[PBEsol] tetragonal NiCoAl₅ (P4/mmm): volume per atom = 14.1 Å³ per atom
[PBEsol] hexagonal TaIrAl (P-62m): volume per atom = 15.4 Å³ per atom
[r2SCAN+D3(BJ)] monoclinic HfTe₅ (Cm): volume per atom = 32.4 Å³ per atom; vs measured: HfTe5 (Cmcm): volume 32.95 Å³/atom (diffraction)
[PBEsol] orthorhombic TaV₃Cu₂ (Amm2): volume per atom = 13.2 Å³ per atom
[r2SCAN+rVV10] MoRh4 (I4/mmm): volume per atom = 13.9 Å³ per atom
[PET-OMat-S (machine-learned potential)] orthorhombic Hf₃AlC (Cmcm): volume per atom = 17.4 Å³ per atom
[HSE06] monoclinic FeNb₂O₆ (C2/m): volume per atom = 12.4 Å³ per atom; vs measured: FeNb2O6 (Pbcn): volume 11.43 Å³/atom (diffraction)
[LDA] monoclinic Na₂Pb₂S₃ (C2/m): volume per atom = 27.3 Å³ per atom